According to DFT (r2SCAN), Ge₂ZrTiO₈ (No. 3) ((001) plane strained biaxially by +0.75%) has a computed minimum direct band gap of 3.237 eV. At the HSE06@PBE level, tantala (No. 65) shows a computed minimum direct band gap of 4.517 eV. As measured, Ta2O5 (Amm2) has a band gap of 4.0 eV (powder, diffuse reflectance). According to RPBE, In₂CaP₂ (No. 194) has a computed minimum direct band gap of 0.420 eV. At the hybrid DFT (HSE06) level, AgScO₃ (No. 185) shows a computed minimum direct band gap of 0.416 eV. At the HSE06@PBE level, disodium oxide (No. 225) ((110) plane strained biaxially by +2.4%) shows a computed minimum direct band gap of 3.320 eV. At the HSE06@PBE level, rhombohedral molybdenum disulphide (+3.6% [11-20] uniaxial strain, lateral dimensions fixed) shows a computed minimum direct band gap of 2.030 eV. According to hybrid DFT (HSE06), HgMgO₂ (No. 156) has a computed minimum direct band gap of 0.963 eV. According to GW (G0W0 from PBE), ZnSe (P63mc) (on the lattice of ZnS) has a computed minimum direct band gap of 3.197 eV. As measured, unstrained ZnSe (wurtzite, P63mc) has a band gap of 2.8 eV. According to HSE06@PBE, GeBi₂Sb₂Te₇ (No. 156) ([1-100], [0001] shear strain component = +2.25%) (remark: doubtful: the step to a band edge, which was taken from another method's bands, may not hold here) has a computed minimum direct band gap of 0.452 eV. At the DFT (r2SCAN) level, orthorhombic MgSiN2 (Pna21) shows a computed minimum direct band gap of 4.869 eV. When MgSiN2 (Pna21) is measured, the smallest direct gap is 6.35 eV (film, optical transmittance). At the GW (G0W0 from PBE) level, boron nitride (No. 216) (at 3 GPa) (remark: doubtful: the pseudopotential, basis or grid may have caused an error) shows a computed minimum direct band gap of 10.90 eV. Measurements on BN (hexagonal (h-BN), P63/mmc) find a smallest direct gap of 6.45 eV (film, doped, 300 K, photocurrent excitation spectroscopy). At the PBE0@PBE level, GaAl2N3 (C222) (+3% biaxial strain in the (100) plane) shows a computed minimum direct band gap of 4.845 eV. In experiments on GaAl2N3 (alloy, P63mc), the band gap is 4.87 eV (film, optical transmittance and reflectance). According to hybrid DFT (HSE06), MgKSb (No. 129) (lattice fixed to that of KMgBi) has a computed minimum direct band gap of 1.892 eV. According to DFT (LDA), alpha-PbO2-type titania ((100) plane strained biaxially by -1%) has a computed minimum direct band gap of 2.690 eV. When unstrained TiO2 (anatase, I41/amd) is measured, the smallest direct gap is 3.5 eV. At the HSE06@PBE level, HfSi2O6 (C2) (+0.8% biaxial strain in the (001) plane) shows a computed minimum direct band gap of 6.964 eV. At the HSEsol level, BST50 (No. 225) shows a computed minimum direct band gap of 3.262 eV. In the lab, BaSrTi2O6 (alloy, Pm-3m) shows a smallest direct gap of 3.96 eV (film, optical transmittance). According to GW (G0W0 from PBE), cubic perovskite cesium magnesium fluoride ((001) plane strained biaxially by +2.4%) has a computed minimum direct band gap of 10.26 eV. At the PBEsol0 level, InSc₃N₄ (No. 215) ((111) plane strained biaxially by +1%) shows a computed minimum direct band gap of 3.951 eV. At the DFT (LDA) level, Sn₂ZnCdO₆ (No. 146) (-0.5% [11-20] uniaxial strain) shows a computed minimum direct band gap of 1.303 eV. According to DFT (PBEsol), BaSrHf2O6 (Amm2) has a computed minimum direct band gap of 2.973 eV. According to WC, MgAl2O4 spinel (Fd-3m) has a computed minimum direct band gap of 5.335 eV. According to DFT (PBE), GaZn₂AgS₄ (No. 31) (lattice fixed to that of AgCd₂GaS₄) has a computed minimum direct band gap of 1.171 eV. According to hybrid DFT (HSE06), Tl2Ga2Se3Te (P3m1) has a computed minimum direct band gap of 0.182 eV. At the LDA (VWN) level, Janus SnSSe shows a computed minimum direct band gap of 1.022 eV.